## IrCo₃GeSi₃ (No. 146), 7.5 GPa
SevenNet-l3i5 (machine-learned potential) results
volume: 11.6 Å³/atom

## InGa₃Se₂S₂ (No. 156), uniaxial strain ∥ [112̄0]: +2%, transverse dimensions constant
PBE+D3(BJ) results
mean distance to the nearest neighbour: 2.468 Å
shortest distance from In to its first shell of neighbours: 2.603 Å
longest distance from In to its first shell of neighbours: 2.618 Å

## lead zirconate titanate 50/50 (No. 107)
LAK results
volume: 14.1 Å³/atom

## lead hafnium oxide (No. 99)
MS2 results
hole mass (harmonic mean over directions): 0.545 m_e

## h-boron nitride, +1% strain applied along the [0001] axis
DFT-LDA results
electron effective mass: 0.52 m_e

## MgZn₂O₃ (No. 44), -1.2% strain applied along the [001] axis
HSE06@PBE results
calculated smallest direct gap: 3.288 eV
experimental value: MgZn2O3 (alloy, P63mc): band gap 3.99 eV (film, optical transmission)

## HgGeO₃ (No. 155), 3 GPa
r2SCAN meta-GGA results
remark: doubtful
density of states within about 0.2 eV of the Fermi level: 0.013 states/eV per atom

## ZrBr4 (P2/c)
r2SCAN+D3(BJ) results
remark: doubtful
hole mass (harmonic mean over directions): 1.275 m_e